Computed values

Within r2SCAN+U, Ba₃Fe₂O₆ [No. 139] is found to have a theoretical density of 5.98 g cm⁻³ and an energy relative to competing phases of -32 meV/atom.
Experiment gives Pb5S2I6 (C2/m) a volume of 35.26 Å³/atom (diffraction). Within r2SCAN+rVV10, Pb₅S₂I₆ [No. 12] is found to have a mean atomic volume of 36 Å³ per atom.
dirubidium pentafluoroaluminate [No. 123] was studied in DD-r2SCANH with spin-orbit coupling, where its calculated band gap equals 12.5 eV.
Within DFT (r2SCAN), Sr2ZnWO6 [P21/c] is found to have a bulk modulus K of 151 GPa.
Within hybrid DFT (HSE06), Na₂CuP [No. 194] is found to have a calculated lowest direct bandgap of 0.53 eV.
Re₂O(PO₄)₂F [No. 5] was studied in DFT (r2SCAN), where its mean atomic volume equals 12 Å³ per atom.
Within DD-r2SCANH with spin-orbit coupling, sulvanite-type Cu3TaS4 [P-43m] is found to have a bandgap difference (lowest direct − fundamental, DD-r2SCANH) of 0.54 eV.
Within r2SCAN+U, MnHAsO₃ [No. 4] is found to have a total magnetic moment per atom of 0.0 μB per atom.
CsAuI₄ [No. 14] was studied in r2SCAN+rVV10, where its mean atomic volume equals 43 Å³ per atom.
Within DFT (r2SCAN), HfVF6 [Fm-3m] is found to have a highest magnetic moment on any atom of 2.25 μ_B, a saturation magnetisation μ_0M_s of 0.00 T and a magnetic energy difference ΔE = E_other − E_FM (lowest-energy other order) of -4 meV per magnetic atom.
Measurements on Si3N4 (P63) find a formation enthalpy of -828 kJ/mol (powder, 298.15 K, fluorine combustion calorimetry). trisilicon tetranitride [No. 36] was studied in DFT (r2SCAN), where its E_f equals -0.9 eV per atom.
Cs₂ReO₂F₄ [No. 12] was studied in DFT (r2SCAN), where its theoretical density equals 5.45 g cm⁻³, its energy relative to competing phases equals 67 meV/atom and its E_coh equals 4.54 eV per atom.